Calculated properties

compound  symmetry  case  functional  remark  result  measured
CuNi7  Fm-3m  -  EAM (force field)  -  shear modulus (VRH average) 84.22 GPa; Young's modulus (Voigt–Reuss–Hill average) 217.7 GPa; C$_{11}$ 239.2 GPa; C$_{12}$ 142.4 GPa; C$_{44}$ 122.0 GPa; polycrystalline Poisson's ratio ν (Hill average) 0.292  -
antiperovskite AlCo$_3$C  -  constrained to the MgCo$_3$C lattice  MACE-MPA-0 (machine-learned potential)  -  shear modulus (VRH average) 85.28 GPa; Young's modulus (Voigt–Reuss–Hill average) 221.6 GPa; C$_{11}$ 349.6 GPa; C$_{12}$ 101.4 GPa; C$_{44}$ 66.06 GPa; polycrystalline Poisson's ratio ν (Hill average) 0.299  -
delta-VN  -  -  GFN1-xTB (tight binding)  doubtful: the cell's symmetry or starting geometry may have kept it from a lower structure  shear modulus (VRH average) 45.42 GPa; Young's modulus (Voigt–Reuss–Hill average) 124.4 GPa; C$_{11}$ 210.8 GPa; C$_{12}$ 134.0 GPa; C$_{44}$ 50.78 GPa  shear modulus = 159 GPa (isotropic average), Young's modulus = 357 GPa (NaCl type); VN (Fm-3m): C11 = 533 GPa (film, line-focus acoustic microscopy), C44 = 133 GPa (film, line-focus acoustic microscopy); VN (cubic, Fm-3m): C12 = 142 GPa (epitaxial single-crystal film on MgO(001), 2.6 um thick, SAW velocity directional variation)
rhombohedral ZnSnS$_3$  R$\bar{3}$  -  PET-OMat-S+D3(BJ) (machine-learned potential)  -  shear modulus (VRH average) 17.62 GPa; Young's modulus (Voigt–Reuss–Hill average) 46.69 GPa; C$_{11}$ 133.7 GPa; C$_{12}$ 51.71 GPa; C$_{13}$ 20.66 GPa; C$_{33}$ 37.47 GPa  -
cubic CsI  Fm$\bar{3}$m  -  PBEsol  -  shear modulus (VRH average) 4.45 GPa; Young's modulus (Voigt–Reuss–Hill average) 11.63 GPa; C$_{11}$ 25.01 GPa; C$_{12}$ 2.63 GPa; C$_{44}$ 2.13 GPa  CsI (cubic, Pm-3m): shear modulus = 7.1 GPa (polycrystal, 293 K), Young's modulus = 18 GPa (polycrystal, 293 K)
Hf3Ge3Si6N16  P1  -  PET-OMat-S+D3(BJ) (machine-learned potential)  -  shear modulus (VRH average) 74.53 GPa; Young's modulus (Voigt–Reuss–Hill average) 193.1 GPa; polycrystalline Poisson's ratio ν (Hill average) 0.295; polycrystalline longitudinal sound velocity 6.816 km s⁻¹; aggregate shear-wave velocity V$_S$ 3.673 km s⁻¹; Debye characteristic temperature from elastic data 528.8 K  -
Ga5P3As2  Imm2  -  GFN1-xTB (tight binding)  -  shear modulus (VRH average) 35.46 GPa; Young's modulus (Voigt–Reuss–Hill average) 89.79 GPa; polycrystalline Poisson's ratio ν (Hill average) 0.266; H$_V$ (empirical estimate) 5.354 GPa; polycrystalline longitudinal sound velocity 5.111 km s⁻¹; aggregate shear-wave velocity V$_S$ 2.885 km s⁻¹  -
cubic HfRu  Pm$\bar{3}$m  constrained to the HfCo lattice  CHGNet 0.3.0 (machine-learned potential)  -  shear modulus (VRH average) 41.67 GPa; Young's modulus (Voigt–Reuss–Hill average) 119.4 GPa; C$_{11}$ 337.7 GPa; C$_{12}$ 275.7 GPa; C$_{44}$ 50.76 GPa; polycrystalline Poisson's ratio ν (Hill average) 0.433  -
trigonal ordered GaTe$_{0.75}$S$_{0.25}$  P3m1  -  PET-OMat-S+D3(BJ) (machine-learned potential)  -  shear modulus (VRH average) 16.29 GPa; Young's modulus (Voigt–Reuss–Hill average) 40.17 GPa; C$_{11}$ 74.85 GPa; C$_{12}$ 20.47 GPa; C$_{13}$ 7.77 GPa; C$_{33}$ 30.13 GPa  -
rhombohedral Ag$_3$Co$_3$Sn$_2$  R$\bar{3}$m  -  PET-OMat-S (machine-learned potential)  -  shear modulus (VRH average) 24.75 GPa; Young's modulus (Voigt–Reuss–Hill average) 68.70 GPa; C$_{11}$ 173.0 GPa; C$_{12}$ 91.24 GPa; C$_{13}$ 57.89 GPa; C$_{33}$ 164.9 GPa  -
monoclinic NiVSbO$_6$  Cc  -  SevenNet-l3i5 (machine-learned potential)  not the ground state  shear modulus (VRH average) 24.34 GPa; Young's modulus (Voigt–Reuss–Hill average) 61.36 GPa; polycrystalline Poisson's ratio ν (Hill average) 0.261; polycrystalline longitudinal sound velocity 4.282 km s⁻¹; aggregate shear-wave velocity V$_S$ 2.437 km s⁻¹; Debye characteristic temperature from elastic data 328.9 K  -
trigonal Sn$_2$CdS$_3$  P$\bar{3}$m1  -  PBE  -  shear modulus (VRH average) 23.31 GPa; Young's modulus (Voigt–Reuss–Hill average) 61.95 GPa; C$_{11}$ 92.25 GPa; C$_{12}$ 46.72 GPa; C$_{13}$ 44.99 GPa  -
hexagonal ScN  P6$_3$mc  constrained to the InN lattice  PET-MAD-S 1.6 (machine-learned potential)  -  shear modulus (VRH average) 48.34 GPa; Young's modulus (Voigt–Reuss–Hill average) 124.7 GPa; C$_{11}$ 174.3 GPa; C$_{12}$ 77.32 GPa; C$_{13}$ 68.59 GPa; C$_{33}$ 125.7 GPa  -
TaW4  C2/m  -  PET-OMat-S (machine-learned potential)  -  shear modulus (VRH average) 113.4 GPa; Young's modulus (Voigt–Reuss–Hill average) 298.8 GPa; polycrystalline Poisson's ratio ν (Hill average) 0.318; polycrystalline longitudinal sound velocity 4.799 km s⁻¹; aggregate shear-wave velocity V$_S$ 2.480 km s⁻¹; Debye characteristic temperature from elastic data 324.6 K  Ta0.20W0.80 (alloy, A2 (bcc), Im-3m): Debye temperature = 354 K (calorimetric, low-temperature limit); Ta0.2W0.8 (alloy, Im-3m): Young's modulus = 321 GPa (polycrystal, powder metallurgy, read from smoothed curve)
InSbSe2Te  R3m  -  PET-OMat-S+D3(BJ) (machine-learned potential)  -  shear modulus (VRH average) 11.26 GPa; Young's modulus (Voigt–Reuss–Hill average) 30.75 GPa; C$_{11}$ 70.09 GPa; C$_{12}$ 37.72 GPa; C$_{13}$ 25.98 GPa; C$_{33}$ 41.85 GPa  -
trigonal LaTiAl$_2$O$_6$  P$\bar{3}$m1  -  SevenNet-0 (machine-learned potential)  -  shear modulus (VRH average) 60.92 GPa; Young's modulus (Voigt–Reuss–Hill average) 162.0 GPa; C$_{11}$ 190.2 GPa; C$_{12}$ 105.0 GPa; C$_{13}$ 160.1 GPa; C$_{33}$ 303.4 GPa  -
trigonal ordered CdS$_{0.75}$Se$_{0.25}$  P3m1  -  PBEsol  -  shear modulus (VRH average) 16.62 GPa; Young's modulus (Voigt–Reuss–Hill average) 45.56 GPa; C$_{11}$ 82.05 GPa; C$_{12}$ 49.81 GPa; C$_{13}$ 42.90 GPa  -
Sc3InN4  C2/m  -  r2SCAN  -  shear modulus (VRH average) 138.9 GPa; Young's modulus (Voigt–Reuss–Hill average) 339.9 GPa; polycrystalline Poisson's ratio ν (Hill average) 0.223; polycrystalline longitudinal sound velocity 8.508 km s⁻¹; aggregate shear-wave velocity V$_S$ 5.077 km s⁻¹  -
tetragonal Y$_2$AuO$_4$  I4/mmm  -  WC  -  shear modulus (VRH average) 33.18 GPa; Young's modulus (Voigt–Reuss–Hill average) 92.73 GPa; C$_{11}$ 364.5 GPa; C$_{12}$ 181.5 GPa; C$_{13}$ 42.80 GPa; C$_{33}$ 204.5 GPa  -
monoclinic InSe  -  -  LDA  -  shear modulus (VRH average) 18.27 GPa; Young's modulus (Voigt–Reuss–Hill average) 46.48 GPa  -
monoclinic PdPt$_3$Ge$_2$Si$_2$  Pm  -  SevenNet-l3i5 (machine-learned potential)  -  shear modulus (VRH average) 27.82 GPa; Young's modulus (Voigt–Reuss–Hill average) 78.32 GPa  -
orthorhombic VMn$_3$O$_8$  Pmmm  -  MACE-MPA-0 (machine-learned potential)  -  shear modulus (VRH average) 75.34 GPa; Young's modulus (Voigt–Reuss–Hill average) 190.6 GPa  -
half-Heusler TiNiSi  -  -  PBEsol  -  shear modulus (VRH average) 100.6 GPa; Young's modulus (Voigt–Reuss–Hill average) 251.6 GPa; C$_{11}$ 286.5 GPa; C$_{12}$ 109.0 GPa; C$_{44}$ 109.4 GPa  -
monoclinic In$_2$GaAl$_3$N$_3$As$_3$  Cm  -  SevenNet-l3i5 (machine-learned potential)  -  shear modulus (VRH average) 25.36 GPa; Young's modulus (Voigt–Reuss–Hill average) 68.95 GPa; polycrystalline Poisson's ratio ν (Hill average) 0.359; H$_V$ (empirical estimate) 3.829 GPa; polycrystalline longitudinal sound velocity 4.899 km s⁻¹; aggregate shear-wave velocity V$_S$ 2.294 km s⁻¹  -
rhombohedral Co$_3$Cu$_4$  R$\bar{3}$m  -  PET-OMat-S (machine-learned potential)  -  shear modulus (VRH average) 66.56 GPa; Young's modulus (Voigt–Reuss–Hill average) 175.8 GPa; C$_{11}$ 291.5 GPa; C$_{12}$ 130.8 GPa; C$_{13}$ 85.64 GPa; C$_{33}$ 283.9 GPa  -
hexagonal ThCo$_2$  P6/mmm  -  PET-OMat-S (machine-learned potential)  -  shear modulus (VRH average) 30.55 GPa; Young's modulus (Voigt–Reuss–Hill average) 83.33 GPa; C$_{11}$ 183.2 GPa; C$_{12}$ 110.4 GPa; C$_{13}$ 64.73 GPa; C$_{33}$ 117.8 GPa  -
orthorhombic CuInSTe  I2$_1$2$_1$2$_1$  -  PET-OMat-S (machine-learned potential)  -  shear modulus (VRH average) 19.66 GPa; Young's modulus (Voigt–Reuss–Hill average) 52.31 GPa  -
monoclinic Cd$_6$MgSeTe$_6$  Cm  -  PET-OMAD-S (machine-learned potential)  -  shear modulus (VRH average) 13.05 GPa; Young's modulus (Voigt–Reuss–Hill average) 35.32 GPa; polycrystalline Poisson's ratio ν (Hill average) 0.353; polycrystalline longitudinal sound velocity 3.228 km s⁻¹; aggregate shear-wave velocity V$_S$ 1.538 km s⁻¹; Debye characteristic temperature from elastic data 160.3 K  -
Hg6S3Se2Te  Cm  -  PET-OMAD-S (machine-learned potential)  -  shear modulus (VRH average) 12.80 GPa; Young's modulus (Voigt–Reuss–Hill average) 35.41 GPa  -
trigonal SnSi$_2$  P3m1  -  r2SCAN  -  shear modulus (VRH average) 48.41 GPa; Young's modulus (Voigt–Reuss–Hill average) 118.6 GPa; C$_{11}$ 140.6 GPa; C$_{12}$ 38.72 GPa; C$_{13}$ 32.73 GPa  -
NbWAsP3  Cm  -  PET-OMAD-S (machine-learned potential)  -  shear modulus (VRH average) 98.95 GPa; Young's modulus (Voigt–Reuss–Hill average) 246.6 GPa; polycrystalline Poisson's ratio ν (Hill average) 0.246; polycrystalline longitudinal sound velocity 6.094 km s⁻¹; aggregate shear-wave velocity V$_S$ 3.537 km s⁻¹; Debye characteristic temperature from elastic data 468.1 K  -
hexagonal NaHgSb  P6$_3$/mmc  -  PBEsol  doubtful  shear modulus (VRH average) 13.14 GPa; Young's modulus (Voigt–Reuss–Hill average) 33.98 GPa; C$_{11}$ 92.39 GPa; C$_{12}$ 48.03 GPa; C$_{13}$ 8.88 GPa; C$_{33}$ 19.03 GPa  -